Simulation summary

Calculations on In$_4$AlP$_3$Sb$_2$ in #44 (at 4 GPa) with PET-MAD-S 1.6 (machine-learned potential) yield a volume of 26.3 Å³/atom.
Calculations on Ge$_2$Bi$_2$S$_5$ in #164 (+2.4% biaxial strain in the (0001) plane) with r2SCAN+rVV10 yield a lattice constant a of 4.018 Å, a unit-cell edge length c of 15.29 Å, a crystal density of 5.619 g/cm³, an average nearest-neighbor distance of 2.738 Å, a shortest Ge–neighbor distance in the first coordination shell of 2.745 Å and a longest Ge bond length in the first coordination shell of 2.756 Å.
With DFT-PBEsol, we obtain for Sr$_3$V$_2$Se$_7$ in #139 (at 1.5 GPa) a volume of 23.9 Å³/atom.
With DFT (LDA), we obtain for HfSn$_2$PtS$_8$ in #10 (remark: doubtful: it includes the strain energy of another functional's geometry) a ΔH$_f$ of -0.77 eV/atom.
With B3LYP, we obtain for Al$_2$B$_3$N$_5$ in #119 a computed smallest direct gap of 5.345 eV.
With r2SCAN+rVV10, we obtain for AlBNSb in #156 (at 6 GPa) a relative change in volume ΔV/V$_0$ of -6.396 %.
Calculations on Ca2SbTaO6 in R-3 (at 6 GPa) with DFT-r2SCAN yield a lattice constant a of 5.767 Å, a unit-cell edge length c of 13.62 Å, a crystal density of 6.084 g/cm³, an average nearest-neighbor distance of 2.068 Å and an avg. NN distance at the Ca site (9 neighbors) of 2.681 Å.
With SevenNet-0 (machine-learned potential), we obtain for WTaSi$_4$C$_6$ in #156 a lowest optical phonon frequency at Γ (imaginary shown as negative) of 49.53 1/cm.
With DFT (LDA), we obtain for CaWS$_4$ in #88 (remark: doubtful: it includes the strain energy of another functional's geometry) a ΔH$_f$ of -0.98 eV/atom.
Calculations on LaPdCuZn in #160 (-0.5% biaxial strain in the (0001) plane) with DFT-HSE06 yield a D(E) averaged from about 0.2 eV below to about 0.2 eV above E$_F$ of 0.472 states/eV per atom, a mean Fermi velocity ⟨v$_F$⟩ of 5.961 10⁵ m/s, a strain energy of 0.561 meV per atom and a mean in-plane normal stress in the tension-positive convention of -0.762 GPa.
Calculations on AlGaTa$_2$O$_8$ in #8 with MACE-MPA-0 (machine-learned potential) yield a bulk modulus B$_0$ of 168 GPa.
With rMS-RPBEl, we obtain for Ru$_2$VO$_6$ in #65 (remark: doubtful: it includes the strain energy of another functional's geometry) a ΔH$_f$ of -1.27 eV/atom.
With WC, we obtain for Ni4BGe in P4/mmm (on the lattice of Ni4BSi) a D(E) averaged from about 0.2 eV below to about 0.2 eV above E$_F$ of 0.324 states/eV per atom.
With DFT-PBEsol, we obtain for Co$_6$NiTa$_2$V$_2$ in #156 a volume of 12.1 Å³/atom.
Calculations on In$_3$Al$_3$S$_2$Te$_4$ in #8 with r2SCAN+D3(BJ) (remark: doubtful) yield a reciprocal of the direction-averaged inverse hole effective mass of 0.689 m₀.
With rev-vdW-DF2, we obtain for CaB2F8 in P-3m1 (+1.6% biaxial strain in the (0001) plane) (remark: doubtful) a volume of 12.5 Å³/atom. Experiment gives unstrained CaB2F8 (Pbca) a volume of 12.56 Å³/atom (diffraction).
Calculations on CaZn2As2 in P4/nmm with SevenNet-0 (machine-learned potential) yield a volume of 20.6 Å³/atom. Experimentally, CaZn2As2 (P-3m1) has a volume of 21.03 Å³/atom (diffraction).
With TM, we obtain for BaMgZn$_2$ in #160 a D(E) averaged from about 0.2 eV below to about 0.2 eV above E$_F$ of 0.751 states/eV per atom and a mean Fermi velocity ⟨v$_F$⟩ of 3.949 10⁵ m/s.
Calculations on SrCaO2 in R-3m (+2% biaxial strain in the (0001) plane, other dimensions held) with rigid-ion Morse (force field) yield a strain energy of 7.686 meV per atom and a mean in-plane normal stress in the tension-positive convention of 3.854 GPa.
With DFT-r2SCAN, we obtain for PdFe$_6$ in #12 a volume of 12.3 Å³/atom.
Calculations on L10 VRh with DFT-r2SCAN yield a D(E) averaged from about 0.2 eV below to about 0.2 eV above E$_F$ of 1.040 states/eV per atom and a mean Fermi velocity ⟨v$_F$⟩ of 4.538 10⁵ m/s.
Calculations on C$_6$H$_{16}$ClN in #159 with r2SCAN+D3(BJ) (remark: doubtful: two programs disagree under rVV10) yield a unit-cell edge length c of 6.916 Å. When it is measured, a = 8.254, c = 6.996 Å (120 K, diffraction).
With DFT-PBEsol, we obtain for MoMnAs in #129 (+3% uniaxial strain along [100], other dimensions held) a D(E) averaged from about 0.4 eV below to about 0.4 eV above E$_F$ of 0.724 states/eV per atom, a maximum site-projected spin moment of 2.988 μ_B, a strain energy of 6.246 meV per atom and an axial stress under uniaxial loading (tensile positive) of 4.519 GPa.
Calculations on V$_2$Ni in #140 with DFT-PBEsol yield a volume of 12.4 Å³/atom.
Calculations on NTe in #63 with SCAN+rVV10 yield a D(E) averaged from about 0.2 eV below to about 0.2 eV above E$_F$ of 0.226 states/eV per atom and a mean Fermi velocity ⟨v$_F$⟩ of 7.880 10⁵ m/s.
Calculations on Lu$_2$Pt$_2$O$_7$ in #227 (-3.6% biaxial strain in the (111) plane, other dimensions held) with mBJ yield a computed smallest direct gap of 2.985 eV.
Calculations on Cd$_4$Sn$_3$S$_2$Te$_5$ in #8 with MACE-MPA-0 (machine-learned potential) yield a volume of 32.8 Å³/atom.
Calculations on Sr$_2$ZrNbO$_6$ in #12 with optB88-vdW yield a computed bandgap energy of 0.00 eV.
With DFT-PBEsol, we obtain for K$_3$AsP$_2$ in #15 a volume of 32.0 Å³/atom.
Calculations on C$_{10}$H$_4$As$_2$S$_2$ in #14 with r2SCAN+D4 yield a m$_e$* of 2.44 m₀.
With DFT-r2SCAN, we obtain for AlIr$_2$Cu$_{21}$ in #10 a crystal density of 10.21 g/cm³, an average nearest-neighbor distance of 2.508 Å, a lattice constant a of 4.427 Å, a lattice parameter b of 10.27 Å, a unit-cell edge length c of 6.248 Å and a β angle of the conventional unit cell of 90.29 °.
Calculations on V2FeNi5 in Cmmm with PBEsol+DMFT yield a largest long-lived d-shell local moment in the paramagnetic state of 1.027 μ_B, a largest instantaneous d-shell magnetic moment of 2.013 μ_B and a quasi-particle mass in units of the bare band mass of 1.783.